We ran vdW-DF2 on trigonal Te (-0.75% isotropic strain within the (0001) plane) (remark: doubtful: it relaxed to a cell whose proportions differ from the given one's by over 8%; without LO-TO splitting) and found that its highest optical phonon frequency at Γ is 118 1/cm. Measurements on unstrained Te (crystalline tellurium, P3121) find a highest zone-centre phonon of 142 cm⁻¹ (Raman scattering). We ran PET-OMat-S (machine-learned potential) on PbTiO3 (Pm-3m) (remark: without LO-TO splitting) and found that its highest optical phonon frequency at Γ is 461 1/cm. In the lab, PbTiO3 (tetragonal perovskite, P4mm) shows a highest zone-centre phonon of 626.8 cm⁻¹ (ceramic, 300 K, unpolarised Raman). When SbGaN2 (P3m1) is calculated with DFT-PBE (remark: without LO-TO splitting), the highest optical phonon frequency at Γ is 634 1/cm. We ran DFT-PBE on Ca3PSb (Pmm2) (-2.25% biaxial strain in the (010) plane, other dimensions held) (remark: without LO-TO splitting) and found that its highest optical phonon frequency at Γ is 278 1/cm. When Au2 Mn1 (I4/mmm, #139) is calculated with DFT-PBE (remark: without LO-TO splitting), the highest optical phonon frequency at Γ is 174 1/cm. We ran PET-OMat-S (machine-learned potential) on Co2 Ir1 Pt1 (C2/m, #12) (remark: without LO-TO splitting) and found that its highest optical phonon frequency at Γ is 237 1/cm. When zircon-type LuVO4 (I41/amd, #141) is calculated with DFT-r2SCAN (remark: without LO-TO splitting), the highest optical phonon frequency at Γ is 922 1/cm. Experimentally, LuVO4 (I41/amd) has a highest zone-centre phonon of 900 cm⁻¹ (single crystal, polarized micro-Raman spectroscopy). When 3R-CuInO2 (-3% biaxial (0001) strain at constant perpendicular cell length) is calculated with DFT-PBEsol (remark: without LO-TO splitting), the highest optical phonon frequency at Γ is 702 1/cm. Experimentally, unstrained CuInO2 (3-layer polytype, R-3m) has a highest zone-centre phonon of 678 cm⁻¹ (powder, Raman).